[HSE06] beta-gallium(III) oxide (space group No. 12), point defect O_{i}, charge +1, spin 1/2, about C1 symmetry, nucleus: O with 1 O at 1.31 Å and 1 Ga at 2.00 Å, part of the defect and with the most spin: smallest-magnitude principal value of the ¹⁷O hyperfine tensor = 43.2 MHz, intermediate-magnitude principal value of the ¹⁷O hyperfine tensor = 46.7 MHz, ¹⁷O A-tensor eigenvalue of largest magnitude = -231 MHz, core correction A1c to the ¹⁷O Fermi-contact hyperfine coupling = 76.1 MHz
[ωB97X-D3(BJ)] gaseous Si(NH2)⁻, triplet, anion of: amidosilicon (remark: a ground state's spin is unsure; the ion is at best metastable): q_Hirshfeld(Si) = -0.71 e, sum of Hirshfeld atomic charges in the amido ligand = -0.29 e, Hirshfeld spin on Si = 1.80, sum of Hirshfeld atomic spin populations over the amido ligand = 0.20
[RPBE] Al (space group Fm-3m), Si on Al's site next to a vacancy of Al, in the lowest form on its migration path (remark: a rival form or path lies close; the same calculation in PBEsol missed its lab check): lowest eigenvalue of the elastic dipole tensor (positive for lattice expansion) = -4.2 eV, median of the three elastic dipole tensor eigenvalues (positive when the crystal tends to expand) = -3.5 eV, highest principal component of the elastic dipole tensor, P_max (positive for expansion of the host) = -3.5 eV
[optB88-vdW//rev-vdW-DF2] adlayer of NH on the Al-terminated (110) surface of Al3Ti, surface cell area 1.4 nm² (remark: not checked against measurements; the surface itself rearranges; at best metastable in rev-vdW-DF2; may be far too high, as forms that rebuild the surface were set aside): mean formation energy per adsorbate at 15.0 per nm², against NH3(g) and H2(g) = -0.87 eV
[HSE06 (relaxed in HSE06)] interstitial F in amorphous In-Ga-Zn oxide (In:Ga:Zn = 4:2:3), at a site where it rests at charge -1 as a fluoride ion, with F bonded to In at 2.23 Å, In at 2.25 Å, Zn at 2.49 Å, Fermi level at the conduction band minimum, against ½F2 (remark: a learned potential made the glass; not checked against measurements; one site in one model): formation energy in charge state -1 = -2.42 eV
[HSE06 on r2SCAN geometries] 4H-SiC (P63mc) with Ga on 2.78% of the C sites (1.3×10²¹ cm⁻³), periodic array of neutral dopants, site beside 4 Si (hexagonal), at the undoped r2SCAN lattice, site symmetry 3m, no spin-orbit coupling (remark: not checked against measurements; another form is close in energy, and other methods may prefer it; the valence band edge is ill-defined): theoretical mean energy of the second-lowest majority-spin impurity band in the gap (above the valence band edge) = 0.80 eV, theoretical bottom of the second-lowest majority-spin impurity band in the gap (above the valence band edge) = 0.64 eV, theoretical top of the second-lowest majority-spin impurity band in the gap (above the valence band edge) = 1.29 eV, filling of the second-lowest majority-spin impurity band in the gap = 100 %, share on Ga of the second-lowest majority-spin impurity band in the gap = 30 %, weight of the second-lowest majority-spin in-gap impurity band on the atoms neighboring Ga = 24 %
[rev-vdW-DF2] high-temperature trivanadium pentoxide (space group No. 15) (remark: open d shells are described poorly without a U; only collinear orders in a small cell were searched): total magnetic moment per formula unit = 5 Bohr magnetons, maximum on-site magnetic moment = 1.67 Bohr magnetons; vs observed: V3O5 (P2/c): ordered moment = 1.28 μB (for V, 1.5 K, neutron powder diffraction)
[r2SCAN] Sc-doped wurtzite AlN with Sc on 16.7% of cation sites, filling adjacent (0001) planes one after another, free of stress, Al40Sc8N48 per cell, easiest unconstrained route found for 180° polarization switching in 48 formula units (remark: not checked against measurements): ferroelectric switching energy barrier = 74.8 meV per formula unit
[PBEsol ΔSCF on HSE06 geometries] (100)-oriented orthorhombic HfO2 on amorphous SiO2, O atom (bonded to 1 Si at 1.62 Å and 1 Hf at 2.02 Å with an angle of 164°; at the interface) in a stack (remark: atoms' shifts narrowly missed their lab check; one small model of the interface): O 1s core-level shift relative to the mean binding energy inside orthorhombic HfO2 = 0.33 eV, initial-state part of the O 1s shift (relative to the mean line inside the orthorhombic HfO2) = -0.22 eV, final-state (screening) part of the O 1s shift (relative to the mean line inside the orthorhombic HfO2) = 0.55 eV
[LC-ωPBE-D3(BJ)/SMD//B3LYP-D4 with no outer waters] aqueous equilibrium [In(H2O)6]³⁺ + C6H5O7³⁻ ⇌ [In(C6H5O7)(H2O)3] + 3 H2O, ligand, in any protonation state: citrate (remark: the same calculation in ωB97M-V/SMD missed its lab check; the method's mean absolute error on like measurements is 8.8 log units): base-10 logarithm of the binding constant K at 25 °C = 31.5
[ωB97M(2)//PBE0-D3(BJ)] gas-phase reaction MnI(CO)5 → Mn(CO)5 + I: DH_298 (bond dissociation enthalpy) = 226.6 kJ mol⁻¹
[binary-encounter-Bethe (BEB) theory on Hartree-Fock orbitals with an ωB97M-V threshold] gaseous BClBr2, name: dibromochloroborane (remark: not checked against measurements): total electron-impact ionization cross section at the peak = 12.0 Å², peak position of the electron-impact ionization cross section = 66 eV